DFT results

Compound & Space group & Case & Functional & Remark & Result & lab value \\
\hline
Li$_2$Ce$_4$N$_4$S$_3$ & R3m & - & PBEsol & - & non-f band gap (PBEsol, valence from the Hubbard-I limit) 1.2 eV & - \\
BaCa$_3$Hf$_2$O$_7$(O$_2$) & Pmc2$_1$ & - & r2SCAN & - & net magnetization 0.00 μ_B/atom & - \\
LuCu$_2$ & I4/mmm & - & r2SCAN & - & E$_f$ -0.20 eV per atom & - \\
Al$_3$Li containing 2.4% ruthenium in place of lithium & - & - & PBE & - & γ$_{APB}$ (glide plane) 95 mJ/m²; anti-phase boundary (APB) energy on the cross-slip plane 71 mJ/m²; solute-induced change in lattice parameter -0.624 %; energy change upon site exchange 0.70 eV & - \\
Ga-doped Cu (dilute limit, +0.4 GPa, 550 °C) & - & - & our DFT code (LDA) & positive pressure is hydrostatic tension & solute–vacancy binding energy 0.186 eV; barrier for the solute jump into a neighboring vacancy 0.547 eV; log₁₀ D$_{solute}$ (cm²/s) -14.39 & - \\
AlGaN:Si (Al content 33%, Si concentration 10^19.5 cm⁻³, T$_{growth}$ = 900 °C, Δμ(N) = −1 eV) & - & - & our DFT code (r2SCAN, Freysoldt) & the most electrons that any dose of the donor gives & base-10 logarithm of the doping limit per cm³ 19.78 & - \\
CaNi$_4$Ge$_2$ & P4$_2$/mnm & point defect H$_\text{i}$ & r2SCAN & - & binding energy for single-H insertion 0.07 eV; V(host + one H atom) − V(host) 3.9 Å3; ΔM$_{tot}$ of the cell on adding one H atom 0.00 Bohr magnetons & - \\
AlTaO$_4$ & Cmmm & - & r2SCAN+rVV10 & - & bulk modulus K 244 GPa & - \\
Zr$_2$Nb$_3$Si$_3$ & P6$_3$/mcm & - & r2SCAN & - & E$_f$ -0.56 eV per atom & - \\
P-AuBr & - & - & r2SCAN+rVV10 & - & E$_f$ -0.11 eV per atom & formation enthalpy = -14 kJ/mol (powder, 298.15 K, evaluated thermochemical table) \\
Pd$_3$Cu/Rh/Pt(111) under +1.5% strain & - & - & VASP (RPBE) & - & d-band centroid -1.72 eV & - \\
TiN-gated stack of 1.9-nm-thick HfO$_2$ on 0.7-nm-thick SiO$_2$ whose oxygen layer contains 3 N and whose contact plane contains 2 Al and 2 Ga & - & - & our DFT code (r2SCAN) & - & gate threshold voltage 0.382 V; 2D carrier density in the channel 4.58 10¹²/cm²; Φ$_m$,eff 4.59 eV & - \\
Gd$_2$RuPd & Amm2 & - & r2SCAN & - & largest atomic magnetic moment 7.10 Bohr magnetons; magnetic polarization J 0.00 T; Fermi-level spin polarization magnitude 0.0 %; E(lowest non-FM order) − E(FM) -5 meV per magnetic atom & - \\
ThSi2 & I41/amd & (103) surface & r2SCAN+rVV10 & - & work function φ 4.02 eV & - \\
CuSe & R$\bar{3}$m & (0001) facet & r2SCAN & - & work function φ 6.21 eV & - \\
Rb4KF5 & I4/m & - & r2SCAN & - & volume per atom 21.7 A^3/atom & - \\
Pt/Rh/Pt(111) (ε = −1.3%, T = 150 °C) & - & - & our DFT code (PBE) & - & d-band centroid -2.48 eV; E$_{exch}$ with layer 2 (minimum) 0.32 eV; adsorbate–substrate stretch frequency of on-top CO 494 1/cm; desorption temperature 430 K; degree of surface coverage by CO 0.51 ML & - \\
Bi$_5$NbO$_8$(AsO$_4$)$_2$ & P2 & - & HSE06 & - & calculated E$_g$ 2.38 eV & - \\
BaPt$_2$As$_2$ & P4/nmm & - & r2SCAN & - & E$_f$ -0.84 eV per atom & - \\
ThCu$_2$Si$_2$ & I4/mmm & point defect H$_\text{i}$ & r2SCAN & - & binding energy for single-H insertion -0.83 eV; V(host + one H atom) − V(host) 3.0 Å3; ΔM$_{tot}$ of the cell on adding one H atom 0.00 Bohr magnetons & - \\
Si: silicon with 2 B added and 3 Si removed, in charge state −2, structure b5cf2c & - & - & our DFT code (PBEsol) & - & total energy change from the initial state -0.27 eV & - \\
BaLa2Al2Si2 & Imm2 & - & r2SCAN & - & net magnetization 0.00 μ_B/atom & - \\
NaLaSe$_2$ & R$\bar{3}$m & - & r2SCAN+rVV10 & - & volume per atom 28.0 A^3/atom & - \\
Cd4OF6 & P-43m & - & r2SCAN & - & mass density 5.92 g/cm^3; cohesive energy 3.25 eV per atom & - \\
Pb$_2$LaO$_3$I & Pmma & - & HSE06+D3 & - & net magnetization 0.00 μ_B/atom & - \\
2H-PbI$_2$ & - & (10$\bar{1}$3) facet & r2SCAN+rVV10 & - & specific surface energy 0.21 J m⁻² & - \\
fluorite CdF$_2$ & Fm$\bar{3}$m & - & r2SCAN & - & E$_f$ -2.50 eV per atom & formation enthalpy = -690 kJ/mol (298 K) \\
TiRe$_4$RuN$_2$ & P$\bar{6}$m2 & - & PBEsol & - & volume per atom 11.9 A^3/atom & - \\
LiSc$_2$Po$_2$Te$_2$ & P$\bar{3}$m1 & - & r2SCAN+rVV10 & - & volume per atom 29.0 A^3/atom & - \\
NaAsSe2 & Cc & - & r2SCAN+rVV10 & - & mass density 4.13 g/cm^3; decomposition energy (negative if stable) -34 meV atom⁻¹; cohesive energy 3.04 eV per atom & - \\
cubic TlNi$_4$Nd & F$\bar{4}$3m & - & r2SCAN & - & E$_f$ -0.18 eV per atom & - \\
HfNb$_4$Sb$_3$Te & Cm & - & r2SCAN & - & volume per atom 22.2 A^3/atom & - \\